Within DFT (PBE), TiTa3O8 in P4/mmm (remark: doubtful) is found to have a DOS within ~0.4 eV of EF of 0.668 states/eV per atom, a spin polarization around the Fermi energy of 30.06 % and a largest on-site spin moment of 0.880 Bohr magnetons.

In2AlP2As in Imm2 (at the lattice parameters of In2GaP2As) was studied in PBE0@PBE, where its calculated energy band gap equals 2.35 eV.

Within BLYP, an atomically thin sheet of ScSb3Te6 is found to have a calculated energy band gap of 0.81 eV.

Within DFT (LDA), Pb7S5Te2 in C2/m (+1.5% uniaxial strain along [010], other dimensions held) is found to have a calculated energy band gap of 0.25 eV.

Measurements on Sr2NiMoO6 (I4/m) at ambient pressure find an ordered moment of 1.88 μB (for Ni, 20 K, neutron powder diffraction). strontium nickel molybdate in Fm-3m (under an applied pressure of 4.5 GPa) was studied in PBEsol+U, where its largest on-site spin moment equals 1.779 Bohr magnetons.

La2Fe3Ge5 in Ibam was studied in DFT (PBE), where its average volume per atom equals 17.9 Å^3/atom.

Within DFT (PBEsol), Li4PCl in R-3m (-3% biaxial strain in the (0001) plane) is found to have a total energy per atom referenced to zero strain of 9.134 meV atom⁻¹ and a mean in-plane normal stress in the tension-positive convention of -2.680 GPa.

Within DFT (PBEsol), GaAlO3 in R3c (uniaxially strained by +0.8% along [0001]) is found to have a conduction-band effective mass of 0.33 m_e.